Calculated properties

compound  symmetry  system  method  remark  result  measured
Al2GaAs3  Cmc2_1  -  PET-OMAD-S (machine-learned potential)  -  B0 69 GPa  -
IrCoGeSi  P21  neutral Ge-on-Si antisite, 32-atom cell, from the pure elements  MACE-MPA-0 (machine-learned potential)  -  energy of formation 0.77 eV  -
MgCd3S2Se2  P3m1  point defect Cu_Mg, 1 out of 4  vdW-DF-C09  doubtful: the moment doesn't fit the electron count, so bands are partly filled on this k-mesh  total spin moment per cell 0.556 μB; max. atomic spin moment ms 0.192 μB  -
ScInN2  C2/m  -  PET-MAD-S 1.6 (machine-learned potential)  without LO-TO splitting  highest-frequency Γ mode without LO–TO splitting 611 cm⁻¹  -
MgZn2-type HfAl2  -  point defect Sc_Hf, 1 out of 12  SCAN  doubtful: it includes the strain energy of another functional's geometry  energy of substitution 0.01 eV  -
iron(III) niobate (FeNbO4)  Cmmm  point defect Cl_O (next to 2 Fe and 1 Nb), 1-in-16 doping, with +2% equibiaxial strain parallel to (001), a {001} plane of the underlying tetragonal lattice  GGA-PBE  not the ground state  total spin moment per cell 18.98 μB; max. atomic spin moment ms 3.882 μB  -
K2AgNbS4  Fddd  -  r²SCAN  -  theoretical band gap Eg 2.44 eV  -
ordered Pt2Ge0.5Si0.5  C2/m  -  PET-OMAD-S (machine-learned potential)  -  B0 203 GPa  -
lanthanum hexaboride (LaB6)  Pm-3m  point defect Al_B, with 8.33% aluminum  GGA-PBEsol  -  average distance from the impurity site to the 5 nearest atoms 2.026 Å; change in cell volume per atom 10.77 %  -
PbMgSe2  R-3m  Sb substituting for Mg, 1 in 7  r²SCAN  doubtful  energy of substitution 3.53 eV  -
2H-germanium(11-20) slab  -  H-terminated 6.0 Å slab  GGA-PBEsol  -  surface energy referenced to the bulk and molecular H2 0.360 J/m²  -
antifluorite potassium hexachlorostannate  -  -  GGA-PBEsol  -  static dielectric constant κ 14.0  -
Li3Ga2  R-3m  -  GGA-PBEsol  -  volume 15.0 Å³ per atom  volume = 15.30 Å³/atom (diffraction)
hcp iridium(0001) slab  -  20.0 Å slab  r²SCAN  -  DOS near EF (about ±0.2 eV) 1.321 states/eV per atom  -
SnPbS2(110) slab  P4/mmm  8.8 Å slab  LAK  doubtful: it includes the strain energy of another functional's geometry  surface energy 0.22 J/m²  -
wurtzite indium phosphide(10-10) slab  -  14.6 Å slab  GGA-PBE  -  average nearest-neighbor distance 2.547 Å; slab thickness d between the centres of the outermost atoms 12.67 Å; shortest nearest-neighbor distance 2.471 Å  -
Ti2RuCu  P4/mmm  (110) surface, 8.6 Å film  rev-vdW-DF2  -  work function φ 4.48 eV  -
WOS(100) slab  Cmmm  13.8 Å slab  GGA-PBEsol  -  surface energy 0.93 J/m²  -
lanthanum monosilicide (LaSi)  Cmcm  point defect Zr_La (15-fold site), with 25% zirconium  GGA-PBE  -  a 4.296 Å; b-axis length 13.59 Å; lattice parameter c 6.514 Å; average distance from the impurity site to the 15 nearest atoms 3.334 Å; change in cell volume per atom -7.240 %  -
titanium orthosilicate (TiSiO4)  Pmc2_1  -  GGA-PBEsol  -  B0 15 GPa  -
Fe3Si  Fm-3m  (110) surface, 5.9 Å film  GGA-PBEsol  -  average nearest-neighbor distance 2.391 Å; slab thickness d between the centres of the outermost atoms 3.997 Å; shortest nearest-neighbor distance 2.377 Å  -
SnMoS4  Pmmn  sheet, 1 layer  PBE+D3(BJ)  -  average nearest-neighbor distance 2.451 Å; out-of-plane distance between the outermost atoms 3.139 Å; a 3.301 Å; b-axis length 6.232 Å  -
K4Ag2SbAs  Amm2  -  GGA-PBE  -  formation enthalpy -0.41 eV atom⁻¹  -
gallium antimonide (GaSb)  P4/nmm  -  GGA-PBE  doubtful  lattice parameter c 5.098 Å  -
HfZrTi2O8  Imm2  -  r²SCAN  -  a 6.675 Å; b-axis length 6.693 Å; lattice parameter c 6.199 Å; mass density 5.917 g/cc; average nearest-neighbor distance 1.972 Å; shortest nearest-neighbor distance 1.939 Å  -
BaZnF4  Cmc21  -  GGA-PBEsol  -  volume 14.7 Å³ per atom  volume = 14.79 Å³/atom (10 K, diffraction)
Mn3S2Se(010) slab  Immm  7.3 Å slab  revPBE  -  DOS near EF (about ±0.2 eV) 0.729 states/eV per atom; DOS spin polarization near EF -14.57 %; max. atomic spin moment ms 3.925 μB  -
ordered MgBr1.5Cl0.5  -  two-dimensional structure  r²SCAN  -  theoretical band gap Eg 4.29 eV  -
ordered In0.5Ga0.5S  P-6m2  neutral point defect Ga_In, 32-atom supercell, elemental reference states  PET-OMat-S+D3(BJ) (machine-learned potential)  -  energy of formation -0.27 eV  -
ZrTiSi4  Amm2  (010) surface, 7.2 Å film  r²SCAN  -  DOS near EF (about ±0.2 eV) 0.596 states/eV per atom  -
Pb2Sn4Se3Te3  P2/m  -  GGA-PBE  doubtful: it includes the strain energy of another functional's geometry  formation enthalpy -0.37 eV atom⁻¹  -
ordered BeI1.5Br0.5  Cm  -  r2SCAN+D3(BJ)  -  static dielectric constant κ 4.4  -